Simulation summary

Sb2SSe2 (space group R-3m); HSE06+D3; calculated VBM–CBM gap 0.38 eV; vs experiment: Sb2SSe2 (alloy, Pnma): band gap 1.25 eV (nanostructure, optical absorption)
Ti2PdSi2 (space group P4/mbm); hybrid DFT (HSE06); calculated VBM–CBM gap 0.00 eV
(1 1 0)-oriented Heusler ScNi2Al surface, 4.2 Å film; hybrid DFT (HSE06); calculated VBM–CBM gap 0.00 eV
rock-salt zinc(II) oxide; M06-SX; calculated VBM–CBM gap 3.03 eV; vs experiment: ZnO (phase not stated): band gap 3.2 eV (probably optical gap)
Zr3Ti3Ge2Si (space group P-62m); HISS; calculated VBM–CBM gap 0.00 eV
W2Al, film, in (11-20) orientation,, about 13 Å thick ({110} on the underlying cubic axes), with Ge for the outermost Al; hybrid DFT (HSE06); calculated VBM–CBM gap 0.00 eV
(1 0 0)-oriented CdHgZn3Se5 surface (space group Imm2), 6.2 Å film; HSE03; calculated VBM–CBM gap 1.95 eV
(0 0 1)-oriented ScMnGe surface (space group I4/mmm), 20.1 Å film; DFT-LDA; calculated VBM–CBM gap 0.00 eV
CaY3Zr2N6 (space group C2/m); HSE12s; calculated VBM–CBM gap 0.00 eV
Ta3Nb4Rh (space group P4/mmm); DFT (PBEsol); calculated VBM–CBM gap 0.00 eV
GaSeTe (space group P1); BLYP; calculated VBM–CBM gap 0.73 eV
Sn3S2SeTe3 (space group R3); rev-vdW-DF2; calculated VBM–CBM gap 0.00 eV
NbPo2H (space group R3m), freestanding sheet, 1 layer; DFT (PBEsol); calculated VBM–CBM gap 0.93 eV
CrTi2Te4 (space group C2/m); TASK; calculated VBM–CBM gap 0.00 eV
Mn2Fe5Co (space group R3m); DFT (r2SCAN); calculated VBM–CBM gap 0.00 eV
Z phase (TaCrN); HISS; calculated VBM–CBM gap 0.00 eV